Simulation summary

lithium phosphide (Fm-3m, No. 225) | GGA-PBEsol | bulk modulus B_0 46 GPa; vs experiment: Li3P (hexagonal Na3As-type, P63/mmc): bulk modulus = 30 GPa (powder, 300 K, XRD pressure-volume data)
NbTi3N4 (Cmmm, No. 65) | GGA-PBEsol | bulk modulus B_0 309 GPa
dolomite-type MgB2SnO6 | PET-OMAD-S (machine-learned potential) | bulk modulus B_0 146 GPa
CaPbTe2 (P4/mmm, No. 123) | PET-OMAD-S (machine-learned potential) | bulk modulus B_0 41 GPa
W7Ta (P-4m2, No. 115) | GGA-PBEsol | bulk modulus B_0 304 GPa
GaB2P3 (P3m1) | GGA-PBEsol | bulk modulus B_0 123 GPa
ScAgSn (F-43m) | GGA-PBEsol | bulk modulus B_0 87 GPa
HfWMoC2 (R3m, No. 160) | PET-MAD-S 1.6 (machine-learned potential) | bulk modulus B_0 245 GPa
hexagonal titanium diboride, at 5 GPa | PET-OMAD-S (machine-learned potential) | bulk modulus B_0 263 GPa; vs experiment: TiB2 (hexagonal, P6/mmm) at ambient pressure: bulk modulus = 252 GPa (from single-crystal elastic constants)
4H diamond (carbon) (P6_3/mmc, No. 194) | PET-OMAD-S (machine-learned potential) | bulk modulus B_0 426 GPa; vs experiment: C (cubic, Fd-3m): bulk modulus = 442 GPa (298 K)
Hf2ZrNbN4 (I-4m2, No. 119) | SevenNet-l3i5 (machine-learned potential) | bulk modulus B_0 272 GPa
Ta3W3Al2 (R32, No. 155) | EAM (force field) | bulk modulus B_0 214 GPa
HfGeO4 (I41/a) | GGA-PBEsol | bulk modulus B_0 236 GPa; vs experiment: bulk modulus = 242 GPa
PtAu (P4/mmm, No. 123) | r2SCAN meta-GGA | bulk modulus B_0 207 GPa
TiAgIrAl (F-43m, No. 216) | GGA-PBEsol | bulk modulus B_0 186 GPa
YPbS2 (P4/mmm, No. 123) | PET-OMAD-S (machine-learned potential) | bulk modulus B_0 75 GPa
ordered InP0.75Sb0.25 (I-42m, No. 121) | GFN1-xTB (tight binding) | bulk modulus B_0 63 GPa
TaMoN (R3m) | PET-OMat-S (machine-learned potential) | bulk modulus B_0 254 GPa
2H-ScCuO2 (P6_3/mmc, No. 194) | GGA-PBEsol | bulk modulus B_0 149 GPa
NbW2 (I4/mmm, No. 139) | GGA-PBEsol | bulk modulus B_0 275 GPa
ordered Sc0.5Al0.5N (R3m, No. 160) | GGA-PBEsol | bulk modulus B_0 166 GPa
LaHg2 (P6/mmm) | GGA-PBEsol | bulk modulus B_0 62 GPa
ordered MgS0.5Te0.5 (P-4m2, No. 115) | GGA-PBEsol | bulk modulus B_0 45 GPa
MgCd2Se3 (P3m1, No. 156) | GGA-PBEsol | bulk modulus B_0 51 GPa
calcium thioaluminate (I-4, No. 82) | GGA-PBEsol | bulk modulus B_0 33 GPa
chalcopyrite silver gallium telluride | GGA-PBEsol | bulk modulus B_0 49 GPa; vs experiment: bulk modulus = 35.7 GPa (chalcopyrite)
MgGeN2 (R3m), -0.75% biaxial strain in the (0001) plane | GGA-PBEsol | bulk modulus B_0 146 GPa
L12 LuAl3 (Pm-3m, No. 221) | PET-OMAD-S (machine-learned potential) | bulk modulus B_0 65 GPa
elpasolite Rb2NaInF6, on the lattice of Cs2NaInF6 | PET-OMAD-S (machine-learned potential) | bulk modulus B_0 27 GPa
ordered SrTe0.75S0.25 (Pm-3m, No. 221) | GGA-PBEsol | bulk modulus B_0 38 GPa
BeZnS2 (P3m1, No. 156) | GGA-PBEsol | bulk modulus B_0 85 GPa
Li2AuIn (F-43m, No. 216) | PET-OMAD-S (machine-learned potential) | bulk modulus B_0 61 GPa